Computed values

[GGA-PBEsol] TaO2 (P21/c), (001) surface, 5.1 Å film: calculated minimum vertical band gap = 0.825 eV; vs expt.: TaO2 (P42/mnm): band gap 0.3 eV (film, spectroscopic ellipsometry)